{"compound": "AgGa3SbAsS2", "space_group": "Pmc21", "method": "HSE06 hybrid DFT", "volume per atom [Å^3/atom]": 23.9}
{"compound": "Cs4BaSr3As4O12", "space_group": "P3", "method": "r2SCAN meta-GGA", "volume per atom [Å^3/atom]": 21.2}
{"compound": "BaSi2", "space_group": "P6/mmm", "method": "r2SCAN meta-GGA", "volume per atom [Å^3/atom]": 25.1, "lab value": "volume 26.87 Å³/atom (diffraction)"}
{"compound": "Rh2O3(II)-type In2O3", "method": "r2SCANh", "volume per atom [Å^3/atom]": 12.2, "lab value": "In2O3 (R-3c): volume 12.61 Å³/atom (diffraction)"}
{"compound": "MnFe3Si4", "space_group": "R3", "method": "r2SCAN meta-GGA", "volume per atom [Å^3/atom]": 11.1}
{"compound": "RbPrZnS3", "space_group": "Cmcm", "method": "r2SCAN+rVV10", "volume per atom [Å^3/atom]": 27.1}
{"compound": "α-CF4", "method": "rev-vdW-DF2", "volume per atom [Å^3/atom]": 13.4, "lab value": "volume 13.28 Å³/atom (diffraction)"}
{"compound": "CaTeO3", "space_group": "P63mc", "method": "r2SCAN meta-GGA", "volume per atom [Å^3/atom]": 18.9, "lab value": "CaTeO3 (P-1): volume 16.44 Å³/atom (250 K, diffraction)"}
{"compound": "NbMn", "space_group": "Pm-3m", "method": "r2SCAN meta-GGA", "volume per atom [Å^3/atom]": 14.2}
{"compound": "Ca3PrGe4", "space_group": "Pmm2", "method": "MS2", "volume per atom [Å^3/atom]": 24.5}
{"compound": "B2PN", "space_group": "I-42d", "method": "r2SCAN meta-GGA", "volume per atom [Å^3/atom]": 8.6}
{"compound": "PbS", "space_group": "P4/ncc", "method": "optB86b-vdW", "volume per atom [Å^3/atom]": 26.6, "lab value": "PbS (Fm-3m): volume 25.86 Å³/atom (120 K, diffraction)"}